DFT-r2SCAN run on Ga3BP4 (P-4m2) finished: calculated widest gap near the Fermi level = 0.888 eV, calculated gap between filled and empty levels = 0.888 eV
DFT-r2SCAN run on Pd5Se2 (#15), (001)-oriented surface, t_film = 13.6 Å finished: density of states within about 0.2 eV of the Fermi level = 0.528 states/eV per atom
PET-OMat-S (machine-learned potential) run on Ca2FeMoO6 (P21/c) finished: volume = 12.1 Å³/atom; vs lab value: volume = 11.52 Å³/atom (diffraction)
HISS+SOC run on Al2Ga3InN6 (#5), (100)-oriented surface, t_film = 4.8 Å finished: ionization energy = 6.69 eV
DFT-PBEsol run on Fr5Cl2I3 (C2/m) finished: formation energy = -1.72 eV/atom
HISS run on In7NP6 (Cm) finished: calculated widest gap near the Fermi level = 0.882 eV, calculated gap between filled and empty levels = 0.882 eV
PET-OMat-S (machine-learned potential) run on CoIrTa (#194), (10-10)-oriented surface, t_film = 3.7 Å finished: surface energy = 2.40 J/m2
DFT-r2SCAN run on 2H-CuO2Y, Sb_{Cu} defect, site fraction 1/8 finished: lattice constant a = 3.523 Å, lattice constant c = 11.57 Å, mean distance from the doped site to its 2 nearest neighbours = 2.151 Å, change in volume per atom = 1.564 %
DFT-HSE06 run on wolframite-type GaO4Ta, (010)-oriented surface, t_film = 16.7 Å finished: mean distance to the nearest neighbour = 1.903 Å, distance between the film's outermost nuclei = 15.48 Å, shortest distance between two atoms = 1.862 Å
TASK run on KLi2Sb (Pmmn), (100) surface, 14.2 Å film finished: electron affinity = 0.81 eV
DFT-HSE06 run on Ba3Hf2O9Y (#164) finished: formation energy = -3.19 eV/atom
DFT-HSE06 run on RbBS3 (P21/c), (001) surface, 8.4 Å film finished: calculated band gap = 3.46 eV